Calculations on GdMn₂ [F4̄3m, #216] with DFT (PBEsol) (remark: not the ground state) yield a V/N of 15.2 Å³/atom.
With LAK, we obtain for ordered Zr₀.₇₅Ti₀.₂₅N [R3̄m, #166] (-3% equibiaxial strain in (0001)) a V/N of 11.3 Å³/atom.
Calculations on LuSBr [Pmmn, #59] with rev-vdW-DF2 yield a V/N of 27.5 Å³/atom.
Calculations on NbMoCSi [P3m1, #156] with DFT (PBE) yield a V/N of 13.3 Å³/atom.
Calculations on TaVSe5 [I4mm] (at 1 GPa) with DFT (PBEsol) yield a V/N of 35.4 Å³/atom.
When PbTe (Fm-3m) is measured, the volume is 29.18 Å³/atom (diffraction). Calculations on PbTe [Pm3̄m, #221] with WC yield a V/N of 29.9 Å³/atom.
With PET-MAD-S 1.6 (machine-learned potential), we obtain for SnGeSi₄ [Imm2, #44] a V/N of 22.8 Å³/atom.
Calculations on Ca3O2Se [P-3m1] with DFT (PBEsol) yield a V/N of 17.0 Å³/atom.
Calculations on HfTa₂C₃ [I4/mmm, #139] with DFT (PBE) yield a V/N of 11.6 Å³/atom.
Calculations on ordered W₀.₅Mo₀.₅O₃ [Amm2, #38] (+3% equibiaxial strain in (001)) with vdW-DF-C09 yield a V/N of 12.5 Å³/atom.
Calculations on AlB₃N₃P [Pmm2, #25] (P = 1.5 GPa) with PBE+D3(BJ) yield a V/N of 11.0 Å³/atom.
Calculations on ordered HgS₀.₂Te₀.₈ [I4/mmm, #139] (P = 1.5 GPa) with SevenNet-0 (machine-learned potential) yield a V/N of 27.2 Å³/atom.
Calculations on Ge₂C₃ [R3m, #160] with GFN1-xTB (tight binding) yield a V/N of 11.4 Å³/atom.
When TiS2 (P-3m1) is measured, the volume is 18.96 Å³/atom (diffraction). Calculations on TiS₂ [P3̄m1, #164] with GFN1-xTB (tight binding) (remark: doubtful: it relaxed to a cell whose proportions differ from the given one's by over 8%) yield a V/N of 17.3 Å³/atom.
Experiment gives La2O3 (Ia-3) a volume of 18.62 Å³/atom (diffraction). With PW91, we obtain for hexagonal La₂O₃ [P3̄m1, #164] a V/N of 16.6 Å³/atom.
Calculations on SeS₂ [C2, #5] (-1% equibiaxial strain in (010)) with r²SCAN+rVV10 yield a V/N of 25.2 Å³/atom.
Calculations on Sc₂AlN₃ [P3̄m1, #164] (under uniaxial strain of -0.8% in the [0001] direction) with CHGNet 0.3.0+D3(BJ) (machine-learned potential) yield a V/N of 10.1 Å³/atom.
Calculations on LiMg₂Mn₃O₈ [R3m, #160] (P = 15 GPa) with DFT (PBEsol) yield a V/N of 9.0 Å³/atom.
With DFT-LDA, we obtain for AlB₇As₈ [Imm2, #44] a V/N of 18.4 Å³/atom.
With DFT-LDA, we obtain for Mg3Zr3Tl2 [Amm2] a V/N of 21.0 Å³/atom.
When Si (Fd-3m) is measured, the volume is 20.02 Å³/atom (diffraction). With DFT (r2SCAN), we obtain for simple cubic Si a V/N of 16.1 Å³/atom.
When unstrained SiO2 (P3221) is measured, the volume is 12.57 Å³/atom (diffraction). With Tersoff (force field), we obtain for SiO₂ [Fddd, #70] (under uniaxial strain of +3.6% in the [001] direction) a V/N of 15.0 Å³/atom.
With PET-OMAD-S (machine-learned potential), we obtain for Al5P4As [Cm] a V/N of 20.9 Å³/atom.
Calculations on W₂MoO₉ [Cmmm, #65] (under uniaxial strain of -0.8% in the [001] direction) with DFT (PBE) yield a V/N of 15.2 Å³/atom.